α-MnS, at the lattice parameters of MnSe by LDA (remark: doubtful) => DOS within ~0.2 eV of E_F 0.604 states/eV per atom
Fe3Co5 intermetallic (#6) by EAM (force field) (remark: doubtful) => mean atomic volume 11 Å³ per atom
SrFe2TiO6 (P4/mmm) by LDA (remark: doubtful) => net magnetization 0.5 μB per atom
cesium mercury fluoride CsHgF3 (#221), at the lattice parameters of CsPbF3 by r²SCAN => calculated energy band gap 1.4 eV
titanium tungsten vanadium oxide Ti2WVO8 (#65) by PBEsol (remark: not the ground state) => min. optical phonon freq. at Γ (imag. as negative) 109.6 cm⁻¹
Ti2PtNiSi2 (Pmn21) by SCAN => mean atomic volume 14 Å³ per atom
tin germanide Sn5Ge (#8), +1.2% (010) biaxial strain by PET-MAD-S 1.6 (machine-learned potential) => strain energy per atom 1.864 meV atom⁻¹, direction-averaged in-plane stress σ_ip (positive for tension) 0.737 GPa
zirconium titanium oxide ZrTi3O8 (#115), -1.2% (110) biaxial strain by PET-OMAD-S (machine-learned potential) => mean atomic volume 12 Å³ per atom
cesium telluride Cs2Te3 (#36) by MACE-MPA-0 (machine-learned potential) (remark: doubtful: it relaxed to a cell whose proportions differ from the given one's by over 8%) => mean atomic volume 50 Å³ per atom
ZrGe2N4 (R3m) by PET-MAD-S 1.6 (machine-learned potential) => Voigt–Reuss–Hill shear modulus 85.03 GPa, polycrystalline Young's modulus (Hill) 223.2 GPa, elastic constant C11 333.7 GPa, elastic constant C12 160.6 GPa, elastic constant C13 128.2 GPa, elastic constant C33 293.7 GPa
barium titanium oxide Ba4Ti3O10 (#64), -2.4% [010] uniaxial strain by rigid-ion Morse (force field) => mean atomic volume 14 Å³ per atom
Zr4AlInN2 (P-6m2) by PET-OMAD-S (machine-learned potential) => E_f -1.2 eV per atom
ScInO3 (R3c) by PBE => calculated E_g (direct) 2.885 eV
NiAs-type CrSb (P63/mmc), at 15 GPa by PBE => mean atomic volume 18 Å³ per atom [experiment: CrSb (P63/mmc) at ambient pressure: volume = 19.88 Å³/atom (diffraction)]
hafnium titanium tungsten oxide Hf2TiWO8 (#47), +0.8% [100] uniaxial strain by PBEsol => lattice parameter a 3.093 Å, length of lattice vector b 6.689 Å, unit-cell parameter c 6.769 Å, mass per unit volume 8.498 g/cm³, average nearest-neighbor distance ⟨d_NN⟩ 2.018 Å, shortest bond length from O to its first coordination sphere 1.991 Å
CdGeO3 (#167) by PBEsol => CBM effective mass 0.18 m₀
PdPt3SiGe3 (Pm), -1% biaxial strain in the (001) plane by PBEsol => DOS within ~0.2 eV of E_F 0.286 states/eV per atom, strain energy per atom 2.472 meV atom⁻¹, direction-averaged in-plane stress σ_ip (positive for tension) -2.295 GPa
SiO2 (#33), -0.8% [001] uniaxial strain by MACE-MPA-0 (machine-learned potential) => mean atomic volume 16 Å³ per atom [experiment: unstrained SiO2 (P3221): volume = 12.58 Å³/atom (298 K, diffraction)]
tin carbide SnC (#186), -0.8% [1-100] uniaxial strain by PBEsol => average strain perpendicular to the loading direction 0.174 %
Sn2STe (#12), at the lattice parameters of Pb2STe by PBEsol => average nearest-neighbor distance ⟨d_NN⟩ 2.871 Å, average distance from the Sn site to its 6 nearest neighbors 3.098 Å
MnSbS2Br (#12), ferromagnetic (001) sheets with alternating magnetization by HSE06 => net magnetization 0.0 μB per atom
rubidium lithium manganese oxide RbLiMnO2 (#12) by PBE+U => mean atomic volume 15 Å³ per atom
LiCd (Pm-3m), at 1 GPa by PW91 => DOS within ~0.2 eV of E_F 0.327 states/eV per atom, ⟨v_F⟩ 11.31 10⁵ m/s
InAlN2 (P3m1), +0.5% uniaxial strain along [0001] by MACE-MPA-0 (machine-learned potential) (remark: without LO-TO splitting) => highest phonon wavenumber at q = 0 (without LO–TO splitting) 701 cm⁻¹